DFT results

AgCuCoF6 in P4_2nm
functional: PBE+U
a: 4.846 Å
unit-cell edge length c: 9.945 Å

ordered CaTi0.5Zr0.5O3 in P4/mmm
functional: r2SCAN
a: 5.625 Å
unit-cell edge length c: 4.014 Å
calculated density: 4.121 g/cm^3
⟨d_NN⟩: 2.127 Å

tetragonal Ba-122, ε_[001] = -1.6%, uniaxial
functional: PBEsol
a: 3.920 Å
unit-cell edge length c: 12.16 Å
calculated density: 7.093 g/cm^3
⟨d_NN⟩: 2.497 Å
minimum distance from Ba to its nearest neighbors: 3.338 Å
d_max from Ba to its first coordination shell: 4.218 Å
measured: unstrained BaFe2As2 (I4/mmm): a = 3.963, c = 13.022 Å (powder XRD)

1T-palladium diselenide, at a pressure of 3 GPa
functional: PBEsol
a: 3.725 Å
unit-cell edge length c: 4.632 Å
calculated density: 7.887 g/cm^3
⟨d_NN⟩: 2.503 Å
mean Se-site bond distance (CN = 3): 2.503 Å
measured: PdSe2 (distorted pyrite-type orthorhombic, Pbca) at ambient pressure: density 6.77 g/cm³

NbMoCN in R3m, -2% biaxial strain in the (0001) plane
functional: PBE
a: 3.074 Å
unit-cell edge length c: 15.63 Å
calculated density: 8.372 g/cm^3
⟨d_NN⟩: 2.125 Å
minimum distance from N to its nearest neighbors: 2.190 Å
d_max from N to its first coordination shell: 2.390 Å

ordered GeS0.25Se0.75 in Pm, -0.8% biaxial strain parallel to (001)
functional: rev-vdW-DF2
a: 4.336 Å
b-axis lattice constant: 3.808 Å
unit-cell edge length c: 10.91 Å
calculated density: 5.157 g/cm^3
⟨d_NN⟩: 2.540 Å
minimum distance from S to its nearest neighbors: 2.439 Å

cubic double perovskite Ba2CaOsO6, at a pressure of 3 GPa
functional: PBEsol
a: 8.241 Å
calculated density: 7.132 g/cm^3
⟨d_NN⟩: 2.139 Å
measured: Ba2CaOsO6 (Fm-3m) at ambient pressure: a = 8.359 Å (diffraction)

ordered Na0.5Li0.5SbSe2 in Pmm2, ε_[001] = +1%, uniaxial
functional: r2SCAN
a: 4.070 Å
b-axis lattice constant: 5.694 Å
unit-cell edge length c: 8.619 Å
calculated density: 4.899 g/cm^3
⟨d_NN⟩: 2.761 Å
minimum distance from Li to its nearest neighbors: 2.666 Å

lithium metathioborate in R3m, at a pressure of 8 GPa
functional: PBE
a: 3.262 Å
unit-cell edge length c: 18.02 Å
calculated density: 2.456 g/cm^3
⟨d_NN⟩: 1.935 Å
minimum distance from B to its nearest neighbors: 1.751 Å
d_max from B to its first coordination shell: 1.751 Å

AgIn5Te8 in C2, at 2 GPa
functional: PBEsol
a: 8.605 Å
b-axis lattice constant: 12.13 Å
unit-cell edge length c: 8.617 Å
calculated density: 6.287 g/cm^3
⟨d_NN⟩: 2.752 Å
minimum distance from In to its nearest neighbors: 2.744 Å

RuCo2Si6 in P-3m1
functional: r2SCAN
a: 3.772 Å
unit-cell edge length c: 9.679 Å
calculated density: 5.394 g/cm^3
⟨d_NN⟩: 2.286 Å

L10 NiFe in P4/mmm, +1% biaxial strain in the (001) plane
functional: PBEsol
a: 2.498 Å
unit-cell edge length c: 3.489 Å
calculated density: 8.739 g/cm^3
⟨d_NN⟩: 2.482 Å
minimum distance from Fe to its nearest neighbors: 2.482 Å
d_max from Fe to its first coordination shell: 2.498 Å
measured: unstrained NiFe (tetrataenite, P4/mmm): a = 2.533, c = 3.582 Å (X-ray diffraction), density 8.28 g/cm³